cubic perovskite LaAlO3, (001)-plane biaxial strain: +2% by SevenNet-0 (machine-learned potential) → cell volume per atom 11.3 Å³/atom; vs measured: unstrained LaAlO3 (Pm-3m): volume 11.11 Å³/atom (diffraction)
tetragonal PtTiGeSi (P4mm) by r2SCAN+rVV10 → cell volume per atom 15.2 Å³/atom
orthorhombic AgInSe2 (Amm2) by PET-OMat-S (machine-learned potential) → cell volume per atom 29.3 Å³/atom; vs measured: AgInSe2 (I-42d): volume 27.27 Å³/atom (diffraction)
Br (Cmce) by DFT (LDA) → cell volume per atom 25.6 Å³/atom; vs measured: volume 31.89 Å³/atom (5 K, diffraction)
Se (C2/c), -0.5% biaxial strain in the (001) plane by rev-vdW-DF2 → cell volume per atom 28.3 Å³/atom; vs measured: unstrained Se (P21/c): volume 28.47 Å³/atom (173 K, diffraction)
ScGe2BiS5 (R3m) by r2SCAN+rVV10 → cell volume per atom 22.8 Å³/atom
hexagonal YZnSn (P6_3/mmc), (0001)-plane biaxial strain: +1% by DFT-PBEsol → cell volume per atom 21.9 Å³/atom
CuScTe2 (I-42d) by DFT (LDA) → cell volume per atom 28.9 Å³/atom
trigonal Sb2CuTe4 (P3m1) by DFT (LDA) → cell volume per atom 29.1 Å³/atom
hexagonal ZnSnSSe (P6_3mc), (0001)-plane biaxial strain: +1% by r2SCAN+rVV10 → cell volume per atom 26.5 Å³/atom
Sn6H16O4P2 (P-1) by rVV10 → cell volume per atom 15.0 Å³/atom
tetragonal Pb2MgNSb (P4/mmm) by SCAN → cell volume per atom 22.6 Å³/atom
orthorhombic Ag5Cu3 (Amm2), -1.6% axial strain in the [010] direction by EAM (force field) → cell volume per atom 15.4 Å³/atom
orthorhombic CaSr2RhO5 (Immm) by PET-MAD-S 1.6 (machine-learned potential) → cell volume per atom 14.2 Å³/atom
hexagonal Ca2PdCuP2 (P-6m2), (0001)-plane biaxial strain: -1% by DFT-r2SCAN → cell volume per atom 19.0 Å³/atom
tetragonal Pr2Zr2O5S2 (I4/mmm) by MACE-MPA-0 (machine-learned potential) → cell volume per atom 18.2 Å³/atom
monoclinic Na2Li2MoO4 (C2/m) by CHGNet 0.3.0 (machine-learned potential) → cell volume per atom 12.0 Å³/atom
η-AuSn4 (Ccce) by PET-MAD-S 1.6 (machine-learned potential) → cell volume per atom 25.6 Å³/atom; vs measured: AuSn4 (Aea2): volume 24.84 Å³/atom (diffraction)
hexagonal YAuSi (P6_3/mmc) by rev-vdW-DF2 → cell volume per atom 20.5 Å³/atom; vs measured: YAuSi (P63mc): volume 20.03 Å³/atom (diffraction)
orthorhombic In7N2PAs4 (Imm2), at p = 3 GPa by optPBE-vdW → cell volume per atom 23.9 Å³/atom
rhombohedral CoPdGeSi3 (R3m) by DFT-PBEsol → cell volume per atom 14.5 Å³/atom
tetragonal FePt2Ag (P4/mmm) by DFT-PBEsol → cell volume per atom 14.6 Å³/atom
Au5Zn (P-62m) by SevenNet-l3i5 (machine-learned potential) → cell volume per atom 17.5 Å³/atom
tetragonal Au4Cu4Ge (I4/mmm) by DFT-HSE06 → cell volume per atom 15.2 Å³/atom
Fe2MnPd (Fm-3m), at 15 GPa by MS-PBEl → cell volume per atom 11.8 Å³/atom
tetragonal Cd2GeO4 (I4/mmm) by vdW-DF-C09 → cell volume per atom 11.7 Å³/atom; vs measured: Cd2GeO4 (Pnma): volume 13.54 Å³/atom (diffraction)
tetragonal Y2Ge2O7 by MACE-MPA-0 (machine-learned potential) → cell volume per atom 13.5 Å³/atom; vs measured: volume 13.01 Å³/atom (295 K, diffraction)
Nb3Cr5C4 (P4mm), spins ferromagnetic by DFT-PBEsol → cell volume per atom 11.0 Å³/atom
Hf2CoSi2 (C2/m) by DFT-r2SCAN → cell volume per atom 15.3 Å³/atom
CsPbGeO3F (P-6m2) by DFT-PBEsol → cell volume per atom 20.7 Å³/atom
tetragonal BeCaO2 (I-42d) by DFT-r2SCAN → cell volume per atom 10.2 Å³/atom
Cd3MgZn2Se5Te (Cm) by DFT-HSE06 → cell volume per atom 27.5 Å³/atom